DFT results

According to a learned potential, at 300 K with vibrations, on a structure that the potential relaxed and DFT didn't, CrCuO2 (space group R-3m) has a mean atomic volume at T = 300 K from a machine-learned force field with lattice vibrations of 10.93 Å³/atom. Measurements on it find a volume of 10.91 Å³/atom (diffraction). At the a learned potential, at 300 K with vibrations, on a structure that the potential relaxed and DFT didn't level, Tl2TeSe4 (space group Pmn21) shows a mean atomic volume at T = 300 K from a machine-learned force field with lattice vibrations of 29.41 Å³/atom. According to a learned potential, at 300 K with vibrations, on a structure that the potential relaxed and DFT didn't, Bi2HgCs4 (space group R-3m) has a mean atomic volume at T = 300 K from a machine-learned force field with lattice vibrations of 55.93 Å³/atom.